When OTi [P-62m] is calculated with r2SCAN+rVV10, the calculated energy gap is 0.00 eV. We ran TPSS on the (11-20) surface of wurtzite ZnTe [P63mc] (8.7 Å film) and found that its calculated energy gap is 2.19 eV. Measurements on ZnTe (P63mc) find an optical gap of 3.13 eV (nanostructure, 1.5 nm, (11-20) face, UV-Vis absorption). We ran r²SCAN on L12 AuTi3 and found that its calculated energy gap is 0.00 eV. When AuTi3 (A15, Pm-3n) is measured, the band gap is 0 eV (a metal, no gap). When a (100)-oriented ordered NiGe0.5Si0.5 surface [Pmn2_1] (5.1 Å film) is calculated with optB88-vdW, the calculated energy gap is 0.00 eV. We ran HSE06@PBE on AsBrMg2 [R-3m] and found that its calculated energy gap is 1.41 eV. We ran PBEsol+D3 on AgBiPCl [R3m] and found that its calculated energy gap is 0.46 eV. When the (001) surface of wulfenite (PbMoO4) [I41/a] (6.0 Å film) is calculated with HSE06@PBE, the calculated energy gap is 4.43 eV. When KF [Fm-3m] is calculated with HSE06@PBE, the calculated energy gap is 8.09 eV. In the lab, it shows a band gap of 11.0 eV (rock-salt, approximate).